According to r2SCAN+rVV10, triclinic Ag₂GeSe₂Te₂Zn (P1) has a V/N of 27.1 Å³ per atom.
At the HSE06 hybrid DFT level, tetragonal CdMgSe₄Zn₂ (I-4) shows a V/N of 25.3 Å³ per atom.
According to r2SCAN meta-GGA, monoclinic B₃BaLiS₆ (Cc) has a V/N of 22.5 Å³ per atom. As measured, it has a volume of 22.00 Å³/atom (diffraction).
At the r2SCAN meta-GGA level, tetragonal Cu₄Ge₂Y (P4₂/mnm) shows a V/N of 15.1 Å³ per atom.
According to r2SCAN meta-GGA, tetragonal GeH₂O₄Sr (I-42d) has a V/N of 11.3 Å³ per atom.
According to HSEsol, tetragonal Ag₁₆Al₇Ga₈Se₃₂Y (I-4) has a V/N of 24.4 Å³ per atom.
According to r2SCAN meta-GGA, triclinic Al₇O₄₈RhY₂₄ (P1) has a V/N of 13.1 Å³ per atom.
At the r2SCAN meta-GGA level, hexagonal Co₃Mn₂Si (P6₃/mmc) shows a V/N of 12.2 Å³ per atom.
According to r2SCAN meta-GGA, tetragonal As₃Hf₂Si (P-4m2) has a V/N of 18.1 Å³ per atom.
At the HSEsol level, monoclinic BiO₂ (C2/c) shows a V/N of 13.7 Å³ per atom. As measured, it has a volume of 13.98 Å³/atom (diffraction).
At the HSEsol level, triclinic Cd₈Mg₇Se₈Te₈Zn (P1) shows a V/N of 29.7 Å³ per atom.
According to r2SCAN meta-GGA, MgCu2-type Al₂Dy has a V/N of 20.0 Å³ per atom.
At the r2SCAN meta-GGA level, LaAu5Zn (I-4m2) shows a V/N of 19.6 Å³ per atom.
According to r2SCAN meta-GGA, NiSi2 (Fm-3m) has a V/N of 13.0 Å³ per atom. In experiments on it, the volume is 13.17 Å³/atom (diffraction).
According to GGA-PBEsol, Mo6Fe7 (R-3m) has a V/N of 12.4 Å³ per atom.
According to r2SCAN+rVV10, trigonal Li₃Te₈Tm₄ (P-3m1) has a V/N of 29.0 Å³ per atom.